Calculated properties

DFT-PBEsol predicts that cubic GaMn₃ (Fm3̄m) (+1.5% uniaxial strain along [110]) has a volume of 11.6 Å³ per atom. PET-OMat-S (machine-learned potential) predicts that NaTl-type CdLi (Fd3̄m) has a volume of 19.2 Å³ per atom. rev-vdW-DF2 predicts that W₂NCl₈ (P1̄) has a volume of 24.3 Å³ per atom. PET-OMAD-S (machine-learned potential) gives CdCuS₂ (C2/m) a volume of 18.6 Å³ per atom. DFT-PBEsol gives phosgenite-type Pb₂CO₃Br₂ (at 5 GPa) a volume of 17.8 Å³ per atom. When Pb2CO3Br2 (P4/mbm) at ambient pressure is measured, the volume is 19.67 Å³/atom (diffraction). vdW-DF-cx gives ordered In₀.₇₅Ga₀.₂₅Se₀.₇₅S₀.₂₅ (P3m1) a volume of 27.5 Å³ per atom. SevenNet-l3i5 (machine-learned potential) gives In2NAs (R3m) (+0.5% biaxial strain in the (11-20) plane) a volume of 21.9 Å³ per atom. DFT-PBEsol predicts that Ga5Al5C6As2 (P3m1) has a volume of 14.1 Å³ per atom.